Formula	Space group	System	Method	Remark	Result	experimental value
cubic SrTiO3	Pm-3m	-	DFT (r2SCAN)	-	shear modulus (Hill average) 122.3 GPa; Young's modulus (Hill average) 302.0 GPa; elastic constant C11 352.8 GPa; elastic constant C12 107.8 GPa; elastic constant C44 122.2 GPa	shear modulus = 116.78 GPa (perovskite, 298 K, Hill average of single-crystal elastic constants, ultrasonic pulse), Young's modulus = 267 GPa, C11 = 318 GPa (single crystal), C12 = 102.5 GPa (single crystal, 293 K, ultrasonic), C44 = 127 GPa (cubic)
HfVSi	F-43m	-	PET-OMat-S (machine-learned potential)	-	shear modulus (Hill average) 14.04 GPa; Young's modulus (Hill average) 39.78 GPa; elastic constant C11 91.94 GPa; elastic constant C12 73.64 GPa; elastic constant C44 18.71 GPa; Poisson's ratio (Hill average) 0.417	-
B2 AgLa	-	-	PET-OMat-S (machine-learned potential)	-	shear modulus (Hill average) 19.05 GPa; Young's modulus (Hill average) 50.47 GPa; elastic constant C11 74.16 GPa; elastic constant C12 34.91 GPa; elastic constant C44 18.68 GPa; Poisson's ratio (Hill average) 0.325	C11 = 60.3 GPa (270 K, elastic constant measurement), C12 = 43.2 GPa (270 K, elastic constant measurement), C44 = 20.9 GPa (270 K, elastic constant measurement)
monoclinic ordered TiVSi1.5Ge0.5	Pm	-	MACE-MPA-0 (machine-learned potential)	-	shear modulus (Hill average) 90.69 GPa; Young's modulus (Hill average) 224.7 GPa; Poisson's ratio (Hill average) 0.239; longitudinal speed of sound in a polycrystal 7.146 km/s; transverse speed of sound in a polycrystal 4.185 km/s; elastic Debye temperature 570.4 K	-
Ta4AlTe8	F-43m	-	SevenNet-l3i5 (machine-learned potential)	-	shear modulus (Hill average) 24.15 GPa; Young's modulus (Hill average) 63.76 GPa; elastic constant C11 91.45 GPa; elastic constant C12 42.76 GPa; elastic constant C44 24.03 GPa	-
tetragonal ordered In0.125Al0.875	P4/mmm	-	PET-OMAD-S (machine-learned potential)	-	shear modulus (Hill average) 23.73 GPa; Young's modulus (Hill average) 64.21 GPa; elastic constant C11 101.9 GPa; elastic constant C12 52.65 GPa; elastic constant C13 60.57 GPa; elastic constant C33 102.8 GPa	-
cubic Li3 Pb1	Fm-3m	lattice fixed to that of Li3Ga	MACE-MPA-0 (machine-learned potential)	-	shear modulus (Hill average) 19.96 GPa; Young's modulus (Hill average) 50.45 GPa; elastic constant C11 46.63 GPa; elastic constant C12 30.14 GPa; elastic constant C44 35.55 GPa; Poisson's ratio (Hill average) 0.264	-
zinc-blende Si0.5Ge0.5	-	-	Tersoff (force field)	-	shear modulus (Hill average) 56.96 GPa; Young's modulus (Hill average) 140.1 GPa; energy relative to the Imm2 structure 2.63 meV/atom	-
wurtzite CdSe	P63mc	-	DFT (r2SCAN)	-	shear modulus (Hill average) 14.79 GPa; Young's modulus (Hill average) 40.53 GPa; elastic constant C11 72.86 GPa; elastic constant C12 44.90 GPa; elastic constant C13 38.03 GPa	shear modulus = 15.3 GPa, Young's modulus = 50 GPa, C11 = 70.46 GPa (hexagonal, single crystal, 298 K), C12 = 45.16 GPa (hexagonal, single crystal, 298 K), C13 = 39.3 GPa (hexagonal, single crystal, constant electric field)
BAs	P-6m2	-	DFT-LDA	-	shear modulus (Hill average) 41.02 GPa; Young's modulus (Hill average) 101.5 GPa; elastic constant C11 363.7 GPa; elastic constant C12 112.4 GPa; elastic constant C13 0.72 GPa	BAs (cubic, F-43m): Young's modulus = 388 GPa (single crystal); BAs (zincblende, F-43m): shear modulus = 128 GPa (single crystal, averaged)
cubic barium metatitanate	Pm-3m	lattice fixed to that of BaTaO3	PET-OMat-S (machine-learned potential)	-	shear modulus (Hill average) 83.80 GPa; Young's modulus (Hill average) 202.9 GPa; elastic constant C11 197.8 GPa; elastic constant C12 76.49 GPa; elastic constant C44 104.1 GPa; Poisson's ratio (Hill average) 0.211	unstrained BaTiO3 (P4mm): Poisson's ratio = 0.3 (ceramic, poled, 5.55 g/cm3); unstrained BaTiO3 (cubic, Pm-3m): Young's modulus = 120 GPa (ceramic, above Tc), C11 = 214 GPa, C12 = 140 GPa, C44 = 119 GPa; unstrained BaTiO3 (tetragonal, P4mm): shear modulus = 67 GPa (293 K, polycrystal average from single-crystal data)
tetragonal ordered Ga0.5Al0.5As	P-4m2	-	DFT (PBEsol)	-	shear modulus (Hill average) 41.26 GPa; Young's modulus (Hill average) 103.7 GPa	-
YSc3Sb4	R-3m	-	PET-OMAD-S (machine-learned potential)	-	shear modulus (Hill average) 36.50 GPa; Young's modulus (Hill average) 92.59 GPa; elastic constant C11 113.4 GPa; elastic constant C12 35.95 GPa; elastic constant C13 50.79 GPa; elastic constant C33 97.63 GPa	-
alpha-moly disilicide	-	-	CHGNet 0.3.0 (machine-learned potential)	-	shear modulus (Hill average) 40.77 GPa; Young's modulus (Hill average) 115.1 GPa; energy relative to the P6222 structure 26.17 meV/atom; Poisson's ratio (Hill average) 0.412; longitudinal speed of sound in a polycrystal 6.620 km/s; transverse speed of sound in a polycrystal 2.565 km/s	shear modulus = 162.9 GPa (tetragonal, 298 K, about 95% dense, 5.966 g/cc), Young's modulus = 420 GPa, Poisson's ratio = 0.17 (ceramic)
cubic germanium(II) telluride	-	-	DFT (PBE)	-	shear modulus (Hill average) 41.78 GPa; Young's modulus (Hill average) 97.81 GPa; elastic constant C11 149.6 GPa; elastic constant C12 -0.58 GPa; elastic constant C44 27.60 GPa	GeTe (R3m): shear modulus = 23.4 GPa (ultrasonic pulse-echo time of flight), Young's modulus = 50.9 GPa (resonant ultrasound spectroscopy at room temperature)
ZrNiGeSi	Pmn21	-	PET-OMat-S (machine-learned potential)	-	shear modulus (Hill average) 32.82 GPa; Young's modulus (Hill average) 88.84 GPa	-
B2 NiTi	Pm-3m	-	PET-OMat-S (machine-learned potential)	-	shear modulus (Hill average) 32.61 GPa; Young's modulus (Hill average) 91.39 GPa; elastic constant C11 179.0 GPa; elastic constant C12 141.8 GPa; elastic constant C44 47.54 GPa; Poisson's ratio (Hill average) 0.401	Young's modulus = 83 GPa (austenite), C11 = 180 GPa (B2), C12 = 150 GPa (B2), C44 = 40 GPa (B2), Poisson's ratio = 0.33 (austenite, typical value for wire); NiTi (phase not stated): shear modulus = 27 GPa (parent (austenite) phase)
In2GaAlSb4	Pmm2	-	DFT (PBE)	doubtful	shear modulus (Hill average) 19.64 GPa; Young's modulus (Hill average) 50.87 GPa; Poisson's ratio (Hill average) 0.295; Vickers hardness (empirical estimate) 2.965 GPa; longitudinal speed of sound in a polycrystal 3.648 km/s; transverse speed of sound in a polycrystal 1.966 km/s	-
Ga5P3As2	R3m	-	PET-MAD-S 1.6 (machine-learned potential)	-	shear modulus (Hill average) 45.66 GPa; Young's modulus (Hill average) 113.0 GPa; elastic constant C11 140.9 GPa; elastic constant C12 41.66 GPa; elastic constant C13 32.35 GPa; elastic constant C33 151.1 GPa	-